When ordered Ga0.5Al0.5As in No. 156 (+1.5% (0001) biaxial strain) is calculated with PET-MAD-S 1.6 (machine-learned potential), the mean lattice thermal conductivity at 300 K is 39.41 W/(m K), the lattice thermal conductivity across the c axis at 300 K is 42.33 W/(m K), the lattice thermal conductivity along the c axis at 300 K is 33.59 W/(m K) and the mean lattice thermal conductivity at 300 K with a single isotope of each element is 40.22 W/(m K). As measured, unstrained Ga0.5Al0.5As (alloy, F-43m) has a thermal conductivity of 11 W/(m K) (alloy).
We ran PET-OMAD-S+D3(BJ) (machine-learned potential) on HfSeS in No. 156 (SL with (m, n) = (3, 3)) and found that its mean lattice thermal conductivity at 300 K is 7.121 W/(m K), its lattice thermal conductivity across the c axis at 300 K is 9.897 W/(m K), its lattice thermal conductivity along the c axis at 300 K is 1.570 W/(m K) and its mean lattice thermal conductivity at 300 K with a single isotope of each element is 7.221 W/(m K).
When Si in Ia-3 (-1% biaxial strain in the (001) plane) is calculated with PET-OMat-S (machine-learned potential) (remark: metallic, and in good metals electrons carry most of the heat; the lattice part leaves out scattering by electrons, so may be too high), the mean lattice thermal conductivity at 300 K is 24.77 W/(m K) and the mean lattice thermal conductivity at 300 K with a single isotope of each element is 25.37 W/(m K). Measurements on unstrained Si (Ia-3) find a thermal conductivity of 20 W/(m K) (polycrystal, 300 K, measured total).
We ran PET-OMat-S (machine-learned potential) on AlBN2 in P3m1 (at 5 GPa) and found that its mean lattice thermal conductivity at 300 K is 30.01 W/(m K), its lattice thermal conductivity across the c axis at 300 K is 24.61 W/(m K), its lattice thermal conductivity along the c axis at 300 K is 40.83 W/(m K) and its mean lattice thermal conductivity at 300 K with a single isotope of each element is 30.29 W/(m K).
We ran r2SCAN on ordered Mg0.75Zn0.25O in No. 65 (under 4 GPa pressure) and found that its mean lattice thermal conductivity at 300 K is 24.79 W/(m K) and its mean lattice thermal conductivity at 300 K with a single isotope of each element is 26.07 W/(m K).
When ordered MgSe0.5Te0.5 in No. 122 (-0.75% (100) biaxial strain) is calculated with PET-OMat-S (machine-learned potential), the mean lattice thermal conductivity at 300 K is 8.620 W/(m K), the lattice thermal conductivity across the c axis at 300 K is 8.835 W/(m K), the lattice thermal conductivity along the c axis at 300 K is 8.191 W/(m K) and the mean lattice thermal conductivity at 300 K with a single isotope of each element is 8.917 W/(m K).
When Al5P4As in I-4m2 (at 3 GPa) is calculated with PET-OMat-S (machine-learned potential), the mean lattice thermal conductivity at 300 K is 42.45 W/(m K), the lattice thermal conductivity across the c axis at 300 K is 50.00 W/(m K) and the mean lattice thermal conductivity at 300 K with a single isotope of each element is 42.45 W/(m K).
When ordered Cd0.5Zn0.5S in No. 122 is calculated with PET-OMAD-S (machine-learned potential), the mean lattice thermal conductivity at 300 K is 11.90 W/(m K), the lattice thermal conductivity across the c axis at 300 K is 12.42 W/(m K), the lattice thermal conductivity along the c axis at 300 K is 10.86 W/(m K) and the mean lattice thermal conductivity at 300 K with a single isotope of each element is 12.47 W/(m K).